DFT results

With PBE, we obtain for ZrVBi3Sb [No. 58] a net magnetization of 0.21 μB/atom.
Calculations on rocksalt lanthanum arsenide (1 GPa) with LDA yield an average volume per atom of 27.5 Å3/atom. As measured, LaAs (Fm-3m) at ambient pressure has a volume of 28.72 Å³/atom (diffraction).
Calculations on InB7N8 [Amm2] (at 4 GPa) with rev-vdW-DF2 yield a calculated energy band gap of 0.00 eV.
With r²SCAN, we obtain for Cd2OTe [P3m1] (remark: doubtful: it includes the strain energy of another functional's geometry) a formation energy per atom of -0.59 eV atom⁻¹.
With EAM (force field), we obtain for L12 AuAg3 [No. 221] (remark: without LO-TO splitting) a top zone-centre optical mode of 172 cm⁻¹.
Calculations on bismuth ruthenate pyrochlore ((110) biaxial strain, ε = -1.5%) with MACE-MPA-0+D3(BJ) (machine-learned potential) yield an elastic strain energy of 4.651 meV atom⁻¹ and an average in-plane stress (σxx + σyy)/2 (tensile > 0) of -3.957 GPa.
Calculations on IrPt3Al4 [No. 6] with MS2 yield a calculated energy band gap of 0.00 eV.
Calculations on PbCaFeBiO6 [F-43m] with PBE yield a highest spin magnetic moment among all atomic sites of 2.409 μ_B.